Calculated properties

Task: estimate the PET-OMAD-S (machine-learned potential) result for Hf$_2$Ti$_2$CN$_3$ [Pmm2] (-1.5% biaxial strain in the (010) plane).
Answer: strain energy 9.799 meV/atom and ⟨σ$_∥$⟩ (tension positive) -10.23 GPa

Q: What does rev-vdW-DF2 give for Sb2Te3 [R-3m]?
A: The mean atomic volume is 32.7 Å^3/atom.
Measurements on it find a volume of 31.97 Å³/atom (302 K, diffraction).

Q: What does WC give for HfZrO$_4$ [P2$_1$/c] (remark: doubtful: it includes the strain energy of another functional's geometry)?
A: The relative total energy (Pc phase taken as zero) is 49.72 meV/atom.

Task: estimate the PBE+D3(BJ) result for MgZnO$_2$ [P3m1].
Answer: calculated E$_g$ (direct) 1.878 eV
As measured, MgZnO2 (alloy, P63mc) has a band gap of 4.5 eV (film).

Q: What does PBE give for ZrTi$_3$O$_8$ [Cm] (at 5 GPa) (remark: doubtful)?
A: The m$_e$* is 2.15 m₀.

Q: What does PBE give for MnCoPd$_2$ [Pmmm] (-0.5% uniaxial strain along [001])?
A: The net magnetic moment μ is 1.58 μB per atom.

Q: What does PBEsol give for YGa$_2$AlN$_4$ [I-4m2] (on the lattice of YSc2AlN4)?
A: The mean nearest-neighbor separation is 2.114 Å and the ⟨d$_{NN}$⟩ (Ga site, 6-fold coordination) is 2.260 Å.

Q: What does SevenNet-l3i5 (machine-learned potential) give for Pd$_3$Co$_3$Si$_2$ [Pmmm]?
A: The ΔE$_f$ is -0.31 eV/atom.